DFT results

Calculations on wurtzite BP [P63mc] (at 3 GPa) with vdW-DF-cx (remark: without LO-TO splitting) yield an ω_max(Γ) of 825 cm⁻¹. When BP (zinc blende, F-43m) at ambient pressure is measured, the highest zone-centre phonon is 794 cm⁻¹ (300 K, Raman scattering).